With r2SCAN, we obtain for orthorhombic Na3GaAs2 [#72] a bulk modulus K of 23 GPa. With r2SCAN, we obtain for Rh4SbTe3 [P63/mmc] a bulk modulus K of 139 GPa. With r2SCAN+rVV10, we obtain for orthorhombic cadmium dibromide (CdBr2) [#58] a bulk modulus K of 35 GPa. Calculations on tetragonal DyMnSi [#129] with r2SCAN yield a bulk modulus K of 87 GPa. Calculations on orthorhombic rubidium ferrite (RbFeO2) [#33] with r2SCAN+U yield a bulk modulus K of 54 GPa. With r2SCAN, we obtain for MgZn2GaN3 [P63mc] a bulk modulus K of 151 GPa. Calculations on AgNiFeSnO5 [Cmc21] with r2SCAN+U yield a bulk modulus K of 154 GPa. Calculations on Sr2Th4H13 [Pmm2] with r2SCAN yield a bulk modulus K of 76 GPa. Calculations on orthorhombic Sc4O [#64] with r2SCAN yield a bulk modulus K of 80 GPa. With r2SCAN+D4, we obtain for trigonal TeSe2 [#164] a bulk modulus K of 28 GPa. With r2SCAN, we obtain for hexagonal Zr2Be2Te [#187] a bulk modulus K of 109 GPa. Calculations on rhombohedral ScTiFeCo3GaAl [#160] with r2SCAN yield a bulk modulus K of 136 GPa. Calculations on orthorhombic rubidium hexafluorogermanate (Rb2GeF6) [#71] with r2SCAN yield a bulk modulus K of 20 GPa. Calculations on tetragonal CrWO4 [#109] with r2SCAN+U yield a bulk modulus K of 240 GPa. With r2SCAN, we obtain for monoclinic V3Mn3C4 [#12] a bulk modulus K of 156 GPa. With r2SCAN+U, we obtain for CuFeScO4 [P2/m] a bulk modulus K of 178 GPa. Calculations on trigonal dititanium carbide [#166] with r2SCAN yield a bulk modulus K of 143 GPa. Calculations on CaMgMo2N4 [P21/m] with r2SCAN yield a bulk modulus K of 218 GPa. Calculations on tetragonal Zn2VO(PO4)2 [#108] with r2SCAN+U yield a bulk modulus K of 79 GPa. Calculations on hexagonal CoPd5Ge3 [#189] with r2SCAN yield a bulk modulus K of 162 GPa. With r2SCAN+rVV10, we obtain for monoclinic phosphorus(V) sulfide (P2S5) [#5] a bulk modulus K of 18 GPa. Calculations on orthorhombic TiV5GaAl [#65] with r2SCAN yield a bulk modulus K of 124 GPa. Calculations on hexagonal ZrFeSi [#189] with r2SCAN yield a bulk modulus K of 142 GPa. With r2SCAN, we obtain for cubic Na6BaI8 [#225] a bulk modulus K of 14 GPa. Calculations on monoclinic Cd3IrO6 [#14] with r2SCAN yield a bulk modulus K of 148 GPa. With r2SCAN, we obtain for ReRu2OsIr4 [Amm2] a bulk modulus K of 384 GPa. Calculations on dhcp lanthanum metal with r2SCAN yield a bulk modulus K of 23 GPa. In the lab, La (P63/mmc) shows a bulk modulus of 24.3 GPa (300 K). Calculations on Fe3N [C2221] with r2SCAN yield a bulk modulus K of 171 GPa. Experimentally, Fe3N (P6322) has a bulk modulus of 154 GPa (powder, synchrotron X-ray diffraction in a diamond anvil cell). Calculations on cubic Er2Mn2O7 [#227] with r2SCAN+U yield a bulk modulus K of 215 GPa. Calculations on orthorhombic RhPS [#29] with r2SCAN yield a bulk modulus K of 170 GPa. With r2SCAN, we obtain for orthorhombic magnesium thioaluminate (MgAl2S4) [#33] a bulk modulus K of 39 GPa. Calculations on Rb8Sr6Lu6SnTe7O42 [R-3] with r2SCAN yield a bulk modulus K of 143 GPa.